Computed values

Crystal  Symmetry  Case  Functional  Remark  Result  measured
ZnTl₂SiP₄  #121  -  HSE  -  atomic volume 22.9 Å^3/atom  -
Pb2CuO2F2  I4/mmm  -  r2SCAN+rVV10  -  atomic volume 14.4 Å^3/atom  -
TaAuPtNi  I-4m2  on the lattice of TaIrPtNi  GGA-PBEsol  -  electronic density of states near the Fermi level (within about 0.2 eV) 0.840 states/eV per atom; mean magnitude of the group velocity on the Fermi surface 2.281 10⁵ m/s; maximum local spin moment 0.000 μB; Drude plasma energy ħω_p averaged over directions 3.192 eV; unscreened plasma energy in the basal plane 3.370 eV; Drude plasma frequency for light polarized along c 2.803 eV  -
TaMoN₂  #150  -  PET-OMAD-S (machine-learned potential)  without LO-TO splitting  highest optical phonon frequency at Γ 691 1/cm  -
Sc₂RuNi  #123  -  PET-OMat-S (machine-learned potential)  -  atomic volume 16.2 Å^3/atom  -
Ga₃BiSeTe₅  #8  on the lattice of BiSb3SeTe5  rVV10  -  minimum optical phonon frequency ω_min at the Γ point (imaginary modes negative) 30.75 1/cm  -
BaMg2O3  Immm  at 4 GPa  rigid-ion Morse (force field)  -  atomic volume 12.9 Å^3/atom  -
RbLaSeTe  R3m  -  r²SCAN  -  minimum optical phonon frequency ω_min at the Γ point (imaginary modes negative) 63.54 1/cm; average lattice thermal conductivity at 300 K 1.964 W/(m K); lattice thermal conductivity κ⊥ (normal to c) at 300 K 2.349 W/(m K); κL,c(300 K) 1.195 W/(m K); average κL at 300 K (isotopically pure) 1.985 W/(m K)  -
ordered Cs₀.₅Rb₀.₅NaTiO₃  #38  -  r²SCAN  -  a-axis length 5.588 Å; b 5.950 Å; c 11.07 Å; ρ 4.115 g/cm^3; mean nearest-neighbor separation 2.110 Å; shortest bond length from Cs to its first coordination sphere 2.873 Å  -
AlB2-type hafnium diboride  #191  +2% uniaxial strain along [1-100], other dimensions held  rSCAN  -  electronic density of states near the Fermi level (within about 0.2 eV) 0.094 states/eV per atom; strain-induced change in total energy 7.309 meV atom⁻¹; uniaxial stress (+ tensile, − compressive) 11.67 GPa  -
Sr₂PtPd₃  #166  -  MACE-MPA-0 (machine-learned potential)  -  G_Hill 37.48 GPa; Young's modulus (Voigt–Reuss–Hill average) 96.49 GPa; second-order elastic constant C11 125.2 GPa; second-order elastic constant C12 49.18 GPa; second-order elastic constant C13 47.20 GPa; second-order elastic constant C33 144.0 GPa  -
PdIrGe2  Pmc21  -  GGA-PBEsol  -  electronic density of states near the Fermi level (within about 0.2 eV) 0.185 states/eV per atom; G_Hill 77.26 GPa; Young's modulus (Voigt–Reuss–Hill average) 201.1 GPa; VRH Poisson's ratio 0.301; longitudinal wave velocity of the polycrystalline aggregate 4.797 km/s; transverse wave speed cT in a polycrystalline solid 2.557 km/s  -
Al₄PN₃  #215  -  GGA-PBEsol  doubtful  average lattice thermal conductivity at 300 K 62.96 W/(m K); average κL at 300 K (isotopically pure) 62.98 W/(m K)  -
Y₂Ru₃Pt  #166  -  r²SCAN  -  formation energy per atom -0.58 eV per atom  -
Si₇C  #121  -  GGA-PBEsol  -  minimum optical phonon frequency ω_min at the Γ point (imaginary modes negative) 156.7 1/cm; average lattice thermal conductivity at 300 K 73.66 W/(m K); lattice thermal conductivity κ⊥ (normal to c) at 300 K 77.38 W/(m K); κL,c(300 K) 66.23 W/(m K); average κL at 300 K (isotopically pure) 77.04 W/(m K)  -
MgSc₂In  #63  -  HSE  -  calculated bandgap energy 0.00 eV  -
ordered In₀.₂₅Al₀.₇₅As₀.₂₅Sb₀.₇₅  #38  -  PET-MAD-S 1.6 (machine-learned potential)  -  θD from elastic constants 257.9 K  -
bismuth sulfide bromide  #11  +1.6% biaxial strain in the (100) plane  DD-r2SCANH  -  calculated minimum direct energy gap 2.936 eV  BiSBr (Pnma): smallest direct gap = 2.03 eV (film, photothermal deflection spectroscopy)
ordered Al₂Sn₀.₅Si₀.₅Se  #82  -  AFQMC  -  atomisation energy per atom 3.807 eV per atom  -
VBiTe  Pmn21  -  SevenNet-0 (machine-learned potential)  not the ground state  minimum optical phonon frequency ω_min at the Γ point (imaginary modes negative) 44.94 1/cm  -
Zr₂Ir₃In₂  #166  -  GGA-PBEsol  -  minimum optical phonon frequency ω_min at the Γ point (imaginary modes negative) 71.88 1/cm; basal-plane resistivity due to electron-phonon scattering at 300 K 19.16 μΩ cm; 300 K lattice-scattering resistivity along c 13.02 μΩ cm; λep 0.207; electron MFP at 300 K 13.67 nm  -
Y₂SiMoO₈  #82  on the lattice of Y2GeMoO8  GGA-PBEsol  without LO-TO splitting  highest optical phonon frequency at Γ 861 1/cm  -
Ga2AlN2As  Imm2  -  r²SCAN  -  ρ 5.233 g/cm^3; mean nearest-neighbor separation 2.006 Å; a-axis length 3.439 Å; b 10.27 Å; c 4.843 Å; mean distance d_avg of the 4 nearest atoms from the N site 1.990 Å  -
TaAlCu4  F-43m  -  PBEsol+SOC  -  electronic density of states near the Fermi level (within about 0.2 eV) 0.861 states/eV per atom  -